Computed values

[r2SCAN+rVV10] trigonal ThTlSbO6 (space group P312, no. 149): ΔH_f = -2.21 eV per atom
[r2SCAN meta-GGA] tetragonal Ga4CrVHf (space group P4/nmm, no. 129), H_i: E_b of one added H atom = -0.66 eV, excess volume of the cell with one added H atom over the pristine cell = 3.5 Å³, change in total magnetization of the cell upon insertion of one H atom = 0.23 μB
[r2SCAN+rVV10] rhombohedral Ba3Se2F2 (space group R-3m, no. 166): theoretical density = 5.01 g cm⁻³, ΔE vs. competing phases = 23 meV/atom, cohesive energy = 5.13 eV per atom
[our DFT code (r2SCAN)] InSe grown at 325 °C with anion share 1, incorporating 20% GaSe and 10^17 cadmium atoms per cm³ (remark: an upper limit): log₁₀ of the charge carried by compensating defects in e per cm³ = 12
[r2SCAN+rVV10] rhombohedral ZrGaS2 (space group R-3m, no. 166): theoretical density = 4.66 g cm⁻³, ΔE vs. competing phases = 218 meV/atom, cohesive energy = 4.95 eV per atom, DOS at E_F = 0.40 per eV per atom
[PET-MAD corrected by r2SCAN, by classical dynamics] TlBi2CuS4 (space group P2/m), element: Cu, temperature: 600, vacancies: 0: log Cu tracer diffusivity (or upper bound) in the defect-free crystal at 600 K = -5.63 log₁₀ of cm²/s, log σ_ion (or upper bound) for Cu in the ideal lattice from DFT-corrected MLIP MD at T = 600 K = -1.25 S/cm, activation energy of copper self-diffusion in the defect-free crystal from molecular dynamics with a DFT-corrected interatomic potential = 0.28 eV
[r2SCAN meta-GGA] orthorhombic ZnCdBaF6 (space group Cmc21, no. 36): ΔH_f = -3.08 eV per atom
[r2SCAN+rVV10] orthorhombic SnThS3 (space group Pnma, no. 62): mean atomic volume = 25.1 A^3/atom
[r2SCAN meta-GGA] (101) tetragonal ThLaN2 surface (space group I41/amd, no. 141): specific surface energy = 1.14 J/m²
[r2SCAN meta-GGA] orthorhombic NiSrSi (space group Pnma, no. 62): net magnetization = 0.00 μ_B/atom
[r2SCAN+rVV10] Cs2YbI2Br2 (space group I4/mmm), (110) surface: specific surface energy = 0.32 J/m²
[DFT (PBE)] (100) B2 BePd surface: specific surface energy = 1.78 J/m²
[RPBE] (101) tetragonal NiHoC surface (space group P42/mmc, no. 131): DFT-RPBE adsorption energy E_ads of N = -1.18 eV
[optB86b-vdW] monoclinic AuPS4 (space group C2, no. 5): ΔH_f = -0.12 eV per atom
[HSE06 hybrid DFT] tetragonal Al2MgSe4 (space group I-4, no. 82): theoretical bandgap energy = 3.78 eV
[r2SCAN meta-GGA] monoclinic Zn3Pb8F22 (space group P21/c, no. 14): ΔH_f = -2.57 eV per atom
[HSE (33% exact exchange) with charged-cell correction] GaP containing 10^17.4 Mg atoms/cm³, grown at 850 °C and anion richness 0.7 (0 = anion-poor, 1 = anion-rich): thermal ionisation energy of the acceptor = 0.0392 eV
[r2SCAN+rVV10] (001) tetragonal PbWTa5 surface (space group P4/nmm, no. 129): electron work function = 4.36 eV
[DFT (PBE)] (211) B2 CdY surface (space group Pm-3m, no. 221): specific surface energy = 1.04 J/m²
[HSE06 hybrid DFT] Pr2O2Te (space group I4/mmm) (remark: 4f levels left out): theoretical bandgap energy = 2.41 eV; vs observed: optical gap = 2.6 eV (roughly, at an unstated temperature, from a diffuse-reflectance Tauc plot, on a powder)
[r2SCAN meta-GGA] (100) cubic ThSe surface (space group Fm-3m, no. 225): electron work function = 2.38 eV
[VASP (PBE, rigid bands)] H|Si2|H with 14×10¹² holes per cm²: electric-field-induced change in E_g = -6 meV, SiO₂-equivalent thickness of the total gate capacitance = 1.70 nm
[r2SCAN meta-GGA] tetragonal PbRu2Th2 (space group P4/mbm, no. 127): net magnetization = 0.00 μ_B/atom
[r2SCAN meta-GGA] orthorhombic Na5CsO3 (space group Cmc21, no. 36): net magnetization = 0.00 μ_B/atom
[r2SCAN+rVV10] CdZnSe2 (space group P-4m2): mean atomic volume = 23.7 A^3/atom
[r2SCAN meta-GGA] fluorite-type PtAl2 (space group Fm-3m), (110) surface: electron work function = 4.58 eV
[our DFT code (PBE)] HfN on nitride planes Al·Al·Al·Al·Al·Al·Al·Al·Al·Al·Ga on GaN at −2% strain, Al in channel plane 6 (remark: planes in order from the GaN): sheet electron density = 27.5 10¹²/cm², averaged barrier height φ_avg = 1.29 eV, smallest buckling amplitude among the nitride planes = 0.60 angstrom, depth of the 2DEG in the channel = 13.0 angstrom, subband spacing = 0.200 eV
[r2SCAN+D4] trigonal BiTeI (space group P3m1, no. 156): ΔH_f = -0.42 eV per atom; vs observed: formation enthalpy = -82.58 kJ/mol, or -0.2853 eV/atom (298 K, EMF data of Aliev and Babanly 2008)
[r2SCAN meta-GGA] orthorhombic NiScSi (space group Pnma, no. 62): ΔH_f = -0.91 eV per atom
[r2SCAN meta-GGA] monoclinic ZrO2 supercell with 1 extra C, 1 extra N, 1 extra H and 1 missing O (model 440080): relative energy (starting structure = 0) = -0.60 eV
[VASP (PBEsol)] ZnTe with 5% MgTe, doped with 10^18 cm⁻³ P, grown at 500 °C with anion share 0.4 and 10^−1 bar of hydrogen, annealed at 450 °C (remark: an upper limit): log₁₀ of the charge carried by compensating defects in e per cm³ = 12
[r2SCAN meta-GGA] cubic GaNi (space group P213, no. 198), H_i: E_b of one added H atom = -0.23 eV, excess volume of the cell with one added H atom over the pristine cell = 2.7 Å³, change in total magnetization of the cell upon insertion of one H atom = 0.00 μB